First-principles data

| Formula | Space group | System | Method | Remark | Result | lab value |
|---|---|---|---|---|---|---|
| zinc tin telluride Zn3SnTe4 | Pm-3m | - | PET-MAD-S 1.6 (machine-learned potential) | - | elastic Debye temperature 247.3 K | - |
| BiSbSe2Te | R3m | sheet, 2-layer | HSE06@PBE | - | calculated band gap 1.13 eV | bulk BiSbSe2Te (tetradymite solid solution, R-3m): band gap 0.3 eV (77 K, scanning tunneling spectroscopy) |
| SnSiO4 | P-42_1m | (100) surface, film 8.9 angstroms in thickness | PBE | doubtful: it includes the strain energy of another functional's geometry | surface energy 0.91 J/m2 | - |
| TaWCN | Pmm2 | C-site Si (SiC) (next to 2 Ta and 4 W), with 25% silicon | PBEsol | - | density of states within about 0.4 eV of the Fermi level 0.155 states/eV per atom | - |
| ScGe2SbTe5 | P3m1 | - | HSEsol | - | calculated widest gap near the Fermi level 0.675 eV; calculated gap between filled and empty levels 0.675 eV | - |
| titanium tantalum carbide TiTaC | - | (11-20) film, ≈9 Å thick, Ta → Nb substitution at the outermost Ta sites | PBEsol | - | density of states within about 0.2 eV of the Fermi level 0.791 states/eV per atom | - |
| Sn3Ge3Si4 | Cm | neutral missing Sn atom (VSn) (next to 4 Ge), 30-atom supercell, elemental reference states | r2SCAN | doubtful: it includes the strain energy of another functional's geometry | defect formation energy 2.06 eV | - |
| rutile VO2 | - | neutral missing O atom (Va_O), supercell size: 24 atoms | AM05 | doubtful | net spin moment of the cell 7.98 μB | - |
| magnesium zinc sulfide Mg2ZnS3 | Immm | - | PBE | - | lattice constant a 3.670 Å; lattice constant b 5.191 Å; lattice constant c 10.99 Å | - |
| InAlSbAs | P3m1 | - | PBE | doubtful | elastic constant C13 23.53 GPa; elastic constant C33 102.0 GPa | - |
| BiSbTe3 | P2/m | sheet, 2-layer | PBE+D4 | - | ionization energy 4.79 eV | - |
| Ti3MoSi2C6 | C2 | (100) surface, film 14.5 angstroms in thickness | r2SCAN | - | work function 3.84 eV | - |
| BaFe2Al9 intermetallic | P6/mmm | Fe-site Co (CoFe), 1 out of 4 | r2SCAN | - | density of states within about 0.4 eV of the Fermi level 0.486 states/eV per atom | - |
| h-MgO | P63/mmc | (11-20) surface, 8.8 Å film | PBEsol | - | calculated smallest direct gap 3.006 eV | bulk MgO (Fm-3m): band gap 7.8 eV (direct) |
| CdZnSeTe | R3m | (11-20) surface, film 4.3 angstroms in thickness | WC | doubtful: it includes the strain energy of another functional's geometry | surface energy 0.27 J/m2 | - |
| TaTiC2 | P4/mmm | (110) surface, 4.4 Å film | r2SCAN | - | calculated band gap 0.00 eV | - |